First-principles data

We ran DFT-r2SCAN on the TaMoNiAl(110) surface in F-43m, No. 216 (t_film = 4.3 Å) and found that its density of states within about 0.2 eV of the Fermi energy is 0.671 states/eV per atom.
When a (100) slab of TiCo2Al (approximately 9 Å thick, indexed in the unit cell of the ordered structure) is calculated with MS0 (remark: doubtful: the cells may be in different spin or electronic states, so their differences needn't come from the stated change), the work function is 4.41 eV.
We ran PET-OMAD-S (machine-learned potential) on the Ag2H2F5(100) surface in Immm, No. 71 (t_film = 5.3 Å) and found that its E_surf is 0.34 J/m^2.
When a neutral Sn vacancy (9-fold site) in Ti5Sn4 in P63/mcm (36-atom cell, Ti-rich) is calculated with PET-MAD-S 1.6 (machine-learned potential), the formation energy is 2.37 eV.
We ran DFT-PBEsol on Zn substituting for Ge in ilmenite-type MgGeO3 in R-3 (1 in 8) and found that its net spin magnetization integrated over the cell is 2 μ_B and its maximum site-projected spin moment is 0.218 μ_B.
When a neutral Cu interstitial in Mg2Sc3MnS8 in R-3m (28-atom cell) is calculated with DFT-HSE06, the net spin magnetization integrated over the cell is 9 μ_B and the maximum site-projected spin moment is 4.294 μ_B.
When a neutral missing Ni atom in TiRh2Ni in P4/mmm, No. 123 (supercell of 32 atoms) is calculated with HISS, the density of states within about 0.4 eV of the Fermi energy is 0.594 states/eV per atom.
When TlAsTe2 in R-3m, No. 166 is calculated with SevenNet-l3i5 (machine-learned potential), the VRH shear modulus G is 12.49 GPa, the VRH-averaged elastic modulus E is 32.81 GPa, the C11 is 50.87 GPa, the C12 is 17.33 GPa, the C13 is 24.27 GPa and the C33 is 33.54 GPa.
Measurements on Au (fcc, (2x1) missing-row reconstructed surface, Fm-3m) find a work function of 5.39 eV ((110) face, Kelvin probe force microscopy). When the Au(110) surface in C2/m, No. 12 (t_film = 9.9 Å) is calculated with DFT-r2SCAN (remark: doubtful), the work function is 5.27 eV.
When the (0001) surface of Mn3Fe2Co2 in R-3m (13.9 Å film) is calculated with DFT-PBEsol, the density of states within about 0.2 eV of the Fermi energy is 1.651 states/eV per atom.
When the A-type Tb2O3(0001) surface (t_film = 5.8 Å) is calculated with DFT-r2SCAN (remark: doubtful: the cells may be in different spin or electronic states, so their differences needn't come from the stated change), the density of states within about 0.2 eV of the Fermi energy is 2.056 states/eV per atom, the degree of spin polarisation around EF is -100 % and the maximum site-projected spin moment is 5.876 μ_B.
When the ordered InP0.5As0.5(100) surface in Pca2_1, No. 29 (t_film = 3.6 Å) is calculated with DFT-HSE06, the calculated min. direct gap is 2.642 eV.
When a neutral F interstitial in MgSnO2 in Aem2, No. 39 (supercell of 32 atoms) is calculated with rVV10, the greatest distance moved by any host atom is 0.196 Å.
When NbWO5 in P4/nmm, No. 129 is calculated with PBEsol+DMFT, the largest paramagnetic-state d-shell local moment at long times is 0.136 μ_B, the largest instantaneous d-shell magnetic moment is 1.430 μ_B and the mass enhancement m*/m is 1.071.
We ran optB86b-vdW on a W dopant on a Sc site in ScZrN2 in P4/mmm, No. 123 (10% W doping) and found that its density of states within about 0.4 eV of the Fermi energy is 0.259 states/eV per atom.
When an Ag dopant on a Mn site in MnFePd3Ni3 in P4mm, No. 99 (substitution level 1/4) is calculated with rMS-RPBEl (remark: doubtful: it includes the strain energy of another functional's geometry), the substitution energy E_sub is 1.41 eV.
We ran DFT-r2SCAN on the La3In2(010) surface in Immm, No. 71 (t_film = 11.1 Å) and found that its calculated E_gap is 0.00 eV.
When the Pt3Ni4(11-20) surface in R-3m, No. 166 (t_film = 4.0 Å) is calculated with MEAM (force field), the E_surf is 1.86 J/m^2.
When the PtAu4Ag4(100) surface in I4/mmm, No. 139 (t_film = 8.5 Å) is calculated with DFT-HSE06, the work function is 4.27 eV.
We ran DFT (LDA) on Pt2CuGa in I4/mmm, No. 139 and found that its density of states within about 0.2 eV of the Fermi energy is 0.248 states/eV per atom and its average vF is 9.734 10⁵ m/s.
When Cu6ZnO8 in Fm-3m, No. 225 is calculated with DFT-r2SCAN, the cell volume per atom is 12.2 Å3/atom.
When Ti2IrRh in Cmcm, No. 63 is calculated with DFT-r2SCAN, the cell volume per atom is 15.3 Å3/atom.
We ran DFT-HSE06 on LaRh2Pt3 in Cmmm and found that its calculated E_gap is 0.00 eV.
In the lab, MgSiN2 (Pna21) shows a band gap of 5.6 eV (X-ray emission and absorption). We ran PBEsol+SOC on orthorhombic MgSiN2 in Pna2_1, No. 33 and found that its calculated maximum bandgap in the neighbourhood of the Fermi energy is 4.088 eV and its calculated energy separation between the highest filled and lowest empty states is 4.088 eV.
When a W dopant on a Ti site (next to 2 Au, 6 Ga and 4 Ti) in Ti6AuGa5 in Immm, No. 71 (substitution level 1/18) is calculated with PET-OMat-S (machine-learned potential), the substitution energy E_sub is 1.18 eV.
When a P dopant on an O site (3-fold site) in sodalite-type Ca4Al6O13 (substitution level 1/26) is calculated with DFT (LDA), the net spin magnetization integrated over the cell is 1 μ_B and the maximum site-projected spin moment is 0.838 μ_B.
When the Cd2ZnS2Te(11-20) surface in P3m1, No. 156 (t_film = 4.1 Å) is calculated with vdW-DF2, the ionization potential is 6.08 eV.
We ran r²SCAN+D3(BJ) on a 2D slab of LaI3 in Cmcm, No. 63 (1 monolayer) and found that its average nearest-neighbor distance is 3.250 Å, its thickness between the outermost atoms is 4.869 Å, its a-axis length is 4.416 Å and its cell parameter along the b axis is 10.12 Å.
When a B dopant on a Si site in gittinsite (CaZrSi2O7) (substitution level 1/6) is calculated with DFT-PBEsol, the net spin magnetization integrated over the cell is 1 μ_B and the maximum site-projected spin moment is 0.408 μ_B.
When a neutral As vacancy (site 2 of 2) in In2Al5P5As2 in R3m (42-atom cell, from the pure elements) is calculated with DFT-r2SCAN, the formation energy is 4.60 eV.
When the MgZrRh(001) surface in Pnma, No. 62 (t_film = 4.1 Å) is calculated with DFT-r2SCAN, the work function is 2.83 eV.
We ran DFT-HSE06 on Ir substituting for Co (11-fold site) in CaCo6As4 in P-6m2 (1 in 18) (remark: doubtful: it includes the strain energy of another functional's geometry) and found that its substitution energy E_sub is -0.89 eV.